Ti3AlN (Pm-3m), -1.5% uniaxial strain along [110]
functional: PBE
density: 4.373 g/cm3
average nearest-neighbor distance ⟨dNN⟩: 2.221 Å
distance from aluminum to the closest atom in its first coordination shell: 2.875 Å
largest Al–ligand distance in the first coordination shell: 2.928 Å
average strain perpendicular to the loading direction: 0.595 %

ordered Ga₀.₂Al₀.₈P (Imm2)
functional: PBEsol
density: 2.706 g/cm3
average nearest-neighbor distance ⟨dNN⟩: 2.365 Å
lattice parameter a: 3.867 Å
unit cell dimension b: 19.32 Å
unit-cell parameter c: 5.462 Å
mean distance between the phosphorus site and the 4 closest atoms: 2.367 Å

NiAs-type nickel bismuthide
functional: PBEsol
density: 11.77 g/cm3
average nearest-neighbor distance ⟨dNN⟩: 2.641 Å
lattice parameter a: 4.110 Å
unit-cell parameter c: 5.163 Å
mean distance between the bismuth site and the 6 closest atoms: 2.701 Å
experiment: a = 4.078, c = 5.371 Å (NiAs type)

SiGe₂P₄ (P2₁/m)
functional: r2SCAN
density: 3.091 g/cm3
average nearest-neighbor distance ⟨dNN⟩: 2.278 Å
lattice parameter a: 9.853 Å
unit cell dimension b: 3.741 Å
unit-cell parameter c: 9.923 Å
∠(a, c) of the conventional cell: 119.2 degrees

ordered SnS₀.₇₅Se₁.₂₅ (Cm)
functional: PBE+D3(BJ)
density: 5.422 g/cm3
average nearest-neighbor distance ⟨dNN⟩: 2.650 Å
lattice parameter a: 24.11 Å
unit cell dimension b: 3.778 Å
unit-cell parameter c: 6.527 Å
∠(a, c) of the conventional cell: 95.77 degrees

Cr3Si-type V₃Ge
functional: r2SCAN
density: 7.032 g/cm3
average nearest-neighbor distance ⟨dNN⟩: 2.440 Å
lattice parameter a: 4.740 Å
mean distance between the germanium site and the 12 closest atoms: 2.650 Å
experiment: a = 4.775 Å (diffraction)

Sn₄CGe₃ (Amm2)
functional: PBEsol
density: 5.838 g/cm3
average nearest-neighbor distance ⟨dNN⟩: 2.429 Å
lattice parameter a: 4.125 Å
unit cell dimension b: 8.295 Å
unit-cell parameter c: 11.71 Å
mean first-shell distance at the Sn site: 2.446 Å

YGaN₂ (P3m1)
functional: PBE
density: 5.116 g/cm3
average nearest-neighbor distance ⟨dNN⟩: 2.044 Å
lattice parameter a: 3.561 Å
unit-cell parameter c: 5.517 Å
mean distance between the yttrium site and the 4 closest atoms: 2.216 Å

HfZrMo₂O₈ (C222)
functional: PBE
density: 5.939 g/cm3
average nearest-neighbor distance ⟨dNN⟩: 2.037 Å
lattice parameter a: 5.586 Å
unit cell dimension b: 10.56 Å
unit-cell parameter c: 5.588 Å
mean distance between the molybdenum site and the 6 closest atoms: 2.050 Å

Cd2BeS2Se (Imm2)
functional: PBEsol
density: 4.800 g/cm3
average nearest-neighbor distance ⟨dNN⟩: 2.263 Å
lattice parameter a: 3.916 Å
unit cell dimension b: 11.68 Å
unit-cell parameter c: 5.701 Å
mean distance between the beryllium site and the 4 closest atoms: 2.191 Å

nickel oxide (NiO) (Fm3̄m), -1.5% biaxial strain in the (001) plane
functional: rev-vdW-DF2
remark: not the ground state
density: 7.028 g/cm3
average nearest-neighbor distance ⟨dNN⟩: 2.045 Å
distance from nickel to the closest atom in its first coordination shell: 2.045 Å
largest Ni–ligand distance in the first coordination shell: 2.110 Å
strain perpendicular to the (001) plane: 1.630 %
experiment: unstrained NiO (cubic, Fm-3m): density 6.67 g/cm³ (298 K)

ordered Si₀.₅Sn₀.₅ (P3m1)
functional: r2SCAN
density: 4.491 g/cm3
average nearest-neighbor distance ⟨dNN⟩: 2.541 Å
lattice parameter a: 4.234 Å
unit-cell parameter c: 13.98 Å
mean distance between the tin site and the 4 closest atoms: 2.632 Å

ordered Zr₀.₅Ti₀.₅Si (Pmmm)
functional: PBE
density: 4.956 g/cm3
average nearest-neighbor distance ⟨dNN⟩: 2.714 Å
lattice parameter a: 3.792 Å
unit cell dimension b: 3.883 Å
unit-cell parameter c: 4.443 Å
mean distance between the zirconium site and the 12 closest atoms: 2.862 Å

ordered Cd₀.₂₅Hg₀.₇₅Br₂ (P4̄2m)
functional: PBE+D3(BJ)
density: 5.641 g/cm3
average nearest-neighbor distance ⟨dNN⟩: 2.652 Å
lattice parameter a: 5.912 Å
unit-cell parameter c: 11.40 Å
mean distance between the bromine site and the 2 closest atoms: 2.658 Å

TaTiSi2 (Cmmm)
functional: PBE
density: 7.708 g/cm3
average nearest-neighbor distance ⟨dNN⟩: 2.579 Å
lattice parameter a: 3.572 Å
unit cell dimension b: 4.561 Å
unit-cell parameter c: 7.536 Å
mean distance between the tantalum site and the 12 closest atoms: 2.839 Å

TlInP₂ (P4/mmm)
functional: PBEsol
density: 6.965 g/cm3
average nearest-neighbor distance ⟨dNN⟩: 2.659 Å
lattice parameter a: 3.709 Å
unit-cell parameter c: 6.606 Å
mean distance between the phosphorus site and the 14 closest atoms: 3.319 Å

Ru₃Pt (Pm3̄m)
functional: PBE
density: 14.59 g/cm3
average nearest-neighbor distance ⟨dNN⟩: 2.717 Å
lattice parameter a: 3.842 Å
mean distance between the ruthenium site and the 12 closest atoms: 2.717 Å

Ti₃Ge₂Si (P6₃/mmc)
functional: PBE
density: 5.061 g/cm3
average nearest-neighbor distance ⟨dNN⟩: 2.582 Å
lattice parameter a: 3.566 Å
unit-cell parameter c: 18.89 Å
mean distance between the germanium site and the 6 closest atoms: 2.581 Å

Cs₄TiSnI₁₂ (R3̄m)
functional: PBE
density: 4.330 g/cm3
average nearest-neighbor distance ⟨dNN⟩: 3.147 Å
lattice parameter a: 8.458 Å
unit-cell parameter c: 41.24 Å
mean distance between the titanium site and the 6 closest atoms: 2.779 Å

NbFe3 (Fm-3m)
functional: PBEsol
density: 8.717 g/cm3
average nearest-neighbor distance ⟨dNN⟩: 2.526 Å
lattice parameter a: 5.833 Å
mean distance between the iron site and the 8 closest atoms: 2.526 Å

CuIn₃ (P4/mmm)
functional: PBE
density: 7.525 g/cm3
average nearest-neighbor distance ⟨dNN⟩: 2.958 Å
lattice parameter a: 3.246 Å
unit-cell parameter c: 8.546 Å
mean distance between the copper site and the 12 closest atoms: 2.990 Å

O3-NaScO₂
functional: LDA
density: 3.717 g/cm3
average nearest-neighbor distance ⟨dNN⟩: 2.175 Å
lattice parameter a: 3.118 Å
unit-cell parameter c: 15.91 Å
mean distance between the sodium site and the 6 closest atoms: 2.381 Å
experiment: a = 3.166, c = 16.27 Å (diffraction)

Au₂Ge (P6₃/mmc)
functional: PBEsol
density: 14.69 g/cm3
average nearest-neighbor distance ⟨dNN⟩: 2.728 Å
lattice parameter a: 4.650 Å
unit-cell parameter c: 5.631 Å
mean distance between the germanium site and the 11 closest atoms: 2.898 Å

PtMoS₂Te₂ (P3m1)
functional: PBE+D3(BJ)
density: 8.275 g/cm3
average nearest-neighbor distance ⟨dNN⟩: 2.524 Å
lattice parameter a: 3.392 Å
unit-cell parameter c: 12.29 Å
mean distance between the platinum site and the 6 closest atoms: 2.584 Å